Calculated properties

Calculations on Li2Te2O5 (C2/c) with HSE06 yield a calculated VBM–CBM gap of 3.79 eV. Calculations on fergusonite NbNdO$_4$ with HSE06 (remark: 4f levels left out) yield a calculated VBM–CBM gap of 5.37 eV. With HSE06, we obtain for InAlI4 (I41/a) a calculated VBM–CBM gap of 2.98 eV. Calculations on Ba4Sb2O (I4mm) (start: r²SCAN) with GW (G0W0 from r2SCAN) yield a calculated VBM–CBM gap of 1.53 eV. Calculations on AuCsS$_3$ (P2$_1$/c) with HSE06 yield a calculated VBM–CBM gap of 2.48 eV. Calculations on Ir$_6$ZrHf (P4/mmm) with r2SCAN yield a calculated VBM–CBM gap of 0.00 eV. With r2SCAN+rVV10, we obtain for BiAc$_2$As (R$\bar{3}$m) a calculated VBM–CBM gap of 0.00 eV. Calculations on BeAu$_4$Cs$_2$ (F$\bar{4}$3m) with HSE06 yield a calculated VBM–CBM gap of 0.00 eV. With r2SCAN+U, we obtain for RbFeSe$_2$O$_6$ (P6$_3$mc) a calculated VBM–CBM gap of 2.64 eV. Calculations on CoF$_3$ (Fd$\bar{3}$m) with r2SCAN+rVV10 yield a calculated VBM–CBM gap of 0.66 eV. With HSE06, we obtain for CdNaO (P4/nmm) a calculated VBM–CBM gap of 1.39 eV. Calculations on ThGeSb (P4/nmm) with r2SCAN yield a calculated VBM–CBM gap of 0.00 eV. Experiment gives ScBr3 (R-3) an optical gap of 3.5 eV (p to d band edge, approximate, optical absorption). With HSE06, we obtain for ScBr$_3$ (P6$_3$/mmc) a calculated VBM–CBM gap of 3.32 eV. With r2SCAN, we obtain for CaCuSn (Imm2) a calculated VBM–CBM gap of 0.00 eV. With an optimally tuned hybrid with spin-orbit coupling, we obtain for Be$_2$ZnN$_2$ (R3m) a calculated VBM–CBM gap of 3.84 eV. Calculations on K2HfSe3 (Cmcm) with PBE yield a calculated VBM–CBM gap of 1.41 eV. With HSE06, we obtain for NaK$_2$S$_3$ (Amm2) a calculated VBM–CBM gap of 2.42 eV. Calculations on Tl$_3$AsTe$_3$ (R3m) with HSE06 yield a calculated VBM–CBM gap of 0.73 eV. With r2SCAN, we obtain for PuNi3-type GdFe3 (R-3m) a calculated VBM–CBM gap of 0.00 eV. In experiments on InTlSe2 (I4/mcm), the band gap is 1.18 eV (300 K, optical absorption edge). Calculations on tetragonal InTlSe$_2$ with DD-r2SCANH with spin-orbit coupling yield a calculated VBM–CBM gap of 1.15 eV. Calculations on PdAgCsCl$_6$ (F$\bar{4}$3m) with HSEsol yield a calculated VBM–CBM gap of 0.91 eV. With HSE06, we obtain for FeMnKSe$_3$ (C222$_1$) a calculated VBM–CBM gap of 1.46 eV. With r2SCAN+U, we obtain for Ce$_2$LaCsBr$_{10}$ (I4/mmm) a calculated VBM–CBM gap of 1.93 eV. Calculations on AlInMgS$_4$ (I$\bar{4}$) with PBE yield a calculated VBM–CBM gap of 2.53 eV. Calculations on WMn$_2$F$_7$ (C2/m) with r2SCAN+U yield a calculated VBM–CBM gap of 2.94 eV. In the lab, CuTe2I (P21/c) shows an optical gap of 1.2 eV (single crystal, 298 K, spectral reflectance). With HSE06, we obtain for CuTe2I (C2221) a calculated VBM–CBM gap of 1.69 eV. With HSE06, we obtain for Sc$_3$TeI$_7$ (P3m1) a calculated VBM–CBM gap of 2.43 eV. Calculations on CdSr$_2$As$_2$ (Cmc2$_1$) with HSE06 yield a calculated VBM–CBM gap of 1.20 eV. Calculations on BeCaAsH (P3m1) with r2SCAN+rVV10 yield a calculated VBM–CBM gap of 1.60 eV. With HSE06, we obtain for AgCsBr$_3$ (I4/mmm) a calculated VBM–CBM gap of 0.00 eV. With r2SCAN+U, we obtain for FeBaO$_3$ (C2/c) a calculated VBM–CBM gap of 1.85 eV. Calculations on Cs2TeS3 (Cc) with HSEsol yield a calculated VBM–CBM gap of 3.30 eV.